Computed values

| Formula | Space group | Theory | Remark | Result | measured |
|---|---|---|---|---|---|
| orthorhombic La2OSe2 | Pnma | r2SCAN+rVV10 | - | highest phonon frequency ω_max 451 1/cm; highest LO phonon frequency at Γ 451 1/cm; arithmetic mean of the phonon frequencies 167 1/cm; θD (from mean phonon frequency) 321 K; largest phonon band gap 72 1/cm; phonon zero-point energy EZP 31.1 meV per atom | - |
| orthorhombic K2PrCl5 | Pnma | r2SCAN+rVV10 | - | highest phonon frequency ω_max 263 1/cm; highest LO phonon frequency at Γ 263 1/cm; arithmetic mean of the phonon frequencies 139 1/cm; θD (from mean phonon frequency) 267 K; largest phonon band gap 0 1/cm; phonon zero-point energy EZP 25.9 meV per atom | - |
| tetragonal AgBiCu2F8 | I422 | r2SCAN | - | highest phonon frequency ω_max 550 1/cm; highest LO phonon frequency at Γ 532 1/cm; arithmetic mean of the phonon frequencies 229 1/cm; θD (from mean phonon frequency) 440 K; largest phonon band gap 31 1/cm; phonon zero-point energy EZP 42.6 meV per atom | - |
| monoclinic Li10PbSi2O10 | C2/m | r2SCAN | - | highest phonon frequency ω_max 1015 1/cm; highest LO phonon frequency at Γ 1015 1/cm; arithmetic mean of the phonon frequencies 433 1/cm; θD (from mean phonon frequency) 831 K; largest phonon band gap 139 1/cm; phonon zero-point energy EZP 80.5 meV per atom | - |
| rhombohedral Ba2Zr7O16 | R-3 | r2SCAN | - | highest phonon frequency ω_max 761 1/cm; arithmetic mean of the phonon frequencies 342 1/cm; θD (from mean phonon frequency) 656 K; largest phonon band gap 26 1/cm; phonon zero-point energy EZP 63.6 meV per atom; cv at 298 K 0.417 J/g·K | - |
| rhombohedral CuInAl4S8 | R3m | r2SCAN | - | highest phonon frequency ω_max 464 1/cm; highest LO phonon frequency at Γ 459 1/cm; arithmetic mean of the phonon frequencies 252 1/cm; θD (from mean phonon frequency) 484 K; largest phonon band gap 0 1/cm; phonon zero-point energy EZP 46.9 meV per atom | - |
| Na3B3O5(OH)2 | Pnma | r2SCAN | - | highest phonon frequency ω_max 3421 1/cm; highest LO phonon frequency at Γ 3421 1/cm; arithmetic mean of the phonon frequencies 691 1/cm; θD (from mean phonon frequency) 1327 K; largest phonon band gap 1764 1/cm; phonon zero-point energy EZP 128.6 meV per atom | - |
| monoclinic chromium tetraphosphide | C2/c | r2SCAN | may be too low, without LO-TO splitting | highest phonon frequency ω_max 519 1/cm | - |
| zinc-blende beryllium polonide | F-43m | r2SCAN | - | highest phonon frequency ω_max 503 1/cm; highest LO phonon frequency at Γ 459 1/cm; arithmetic mean of the phonon frequencies 247 1/cm; θD (from mean phonon frequency) 474 K; largest phonon band gap 260 1/cm; phonon zero-point energy EZP 46.0 meV per atom | - |
| Rb4HgBi2 | R-3m | r2SCAN+rVV10 | - | highest phonon frequency ω_max 168 1/cm; highest LO phonon frequency at Γ 168 1/cm; arithmetic mean of the phonon frequencies 60 1/cm; θD (from mean phonon frequency) 114 K; largest phonon band gap 49 1/cm; phonon zero-point energy EZP 11.1 meV per atom | - |
| Mg3ZnS4 | P-43m | r2SCAN | - | highest phonon frequency ω_max 423 1/cm; highest LO phonon frequency at Γ 423 1/cm; arithmetic mean of the phonon frequencies 240 1/cm; θD (from mean phonon frequency) 461 K; largest phonon band gap 16 1/cm; phonon zero-point energy EZP 44.7 meV per atom | - |
| triclinic Au2InSbSe4 | P1 | r2SCAN+rVV10 | - | highest phonon frequency ω_max 244 1/cm; highest LO phonon frequency at Γ 244 1/cm; arithmetic mean of the phonon frequencies 116 1/cm; θD (from mean phonon frequency) 223 K; largest phonon band gap 40 1/cm; phonon zero-point energy EZP 21.6 meV per atom | - |
| monoclinic ZnCoO3 | C2/c | r2SCAN+U | - | highest phonon frequency ω_max 738 1/cm; arithmetic mean of the phonon frequencies 399 1/cm; θD (from mean phonon frequency) 765 K; largest phonon band gap 46 1/cm; phonon zero-point energy EZP 74.1 meV per atom; cv at 298 K 0.523 J/g·K | - |
| K3Mo2Cl9 | P63/m | r2SCAN+U+rVV10 | - | highest phonon frequency ω_max 351 1/cm | - |
| trigonal Li3LaBi2 | P-3m1 | r2SCAN | - | highest phonon frequency ω_max 363 1/cm; highest LO phonon frequency at Γ 349 1/cm; arithmetic mean of the phonon frequencies 176 1/cm; θD (from mean phonon frequency) 337 K; largest phonon band gap 39 1/cm; phonon zero-point energy EZP 32.7 meV per atom | - |
| hexagonal RbZnBe3F9 | P-6c2 | r2SCAN | - | highest phonon frequency ω_max 993 1/cm; arithmetic mean of the phonon frequencies 373 1/cm; θD (from mean phonon frequency) 716 K; largest phonon band gap 71 1/cm; phonon zero-point energy EZP 69.4 meV per atom; cv at 298 K 0.745 J/g·K | - |
| monoclinic TiC2N6H12F6 | C2/m | r2SCAN+rVV10 | - | highest phonon frequency ω_max 3599 1/cm; highest LO phonon frequency at Γ 3598 1/cm; arithmetic mean of the phonon frequencies 1061 1/cm; θD (from mean phonon frequency) 2035 K; largest phonon band gap 1690 1/cm; phonon zero-point energy EZP 197.2 meV per atom | - |
| 6H-perovskite Ba3MgRu2O9 | - | r2SCAN | - | highest phonon frequency ω_max 766 1/cm; arithmetic mean of the phonon frequencies 315 1/cm; θD (from mean phonon frequency) 604 K; largest phonon band gap 30 1/cm; phonon zero-point energy EZP 58.6 meV per atom; cv at 298 K 0.384 J/g·K | - |
| rhombohedral RbDyO2 | R-3m | r2SCAN | - | highest phonon frequency ω_max 514 1/cm; highest LO phonon frequency at Γ 502 1/cm; arithmetic mean of the phonon frequencies 238 1/cm; θD (from mean phonon frequency) 457 K; largest phonon band gap 30 1/cm; phonon zero-point energy EZP 44.3 meV per atom | - |
| triclinic BaAlSi5O2N7 | P1 | r2SCAN | - | highest phonon frequency ω_max 1186 1/cm; highest LO phonon frequency at Γ 1186 1/cm; arithmetic mean of the phonon frequencies 555 1/cm; θD (from mean phonon frequency) 1064 K; largest phonon band gap 70 1/cm; phonon zero-point energy EZP 103.2 meV per atom | - |
| tetragonal CaPtSi3 | I4mm | r2SCAN | - | highest phonon frequency ω_max 418 1/cm; arithmetic mean of the phonon frequencies 219 1/cm; θD (from mean phonon frequency) 419 K; largest phonon band gap 23 1/cm; phonon zero-point energy EZP 40.6 meV per atom; cv at 298 K 0.351 J/g·K | Debye temperature 370 K (polycrystal, calorimetric, T^3 term of low-temperature specific heat) |
| tetragonal hafnium germanate | I4_1/a | r2SCAN | - | highest phonon frequency ω_max 838 1/cm; highest LO phonon frequency at Γ 830 1/cm; arithmetic mean of the phonon frequencies 412 1/cm; θD (from mean phonon frequency) 791 K; largest phonon band gap 11 1/cm; phonon zero-point energy EZP 76.7 meV per atom | - |
| tetragonal ordered BeTe0.5Se0.5 | I-42d | r2SCAN | - | highest phonon frequency ω_max 569 1/cm; arithmetic mean of the phonon frequencies 300 1/cm; θD (from mean phonon frequency) 575 K; largest phonon band gap 222 1/cm; phonon zero-point energy EZP 55.7 meV per atom; cv at 298 K 0.362 J/g·K | - |
| rhombohedral Bi3InSe6 | R3m | r2SCAN+rVV10 | - | highest phonon frequency ω_max 193 1/cm; highest LO phonon frequency at Γ 193 1/cm; arithmetic mean of the phonon frequencies 108 1/cm; θD (from mean phonon frequency) 207 K; largest phonon band gap 0 1/cm; phonon zero-point energy EZP 20.1 meV per atom | - |